First-principles data

HgEu (Pm-3m, no. 221) by r2SCAN => mean atomic volume 28.9 Å³ per atom [observed: volume 29.21 Å³/atom (diffraction)]
TiGeSi2O8 (P3, no. 143) by r2SCAN => computed VBM–CBM gap 4.82 eV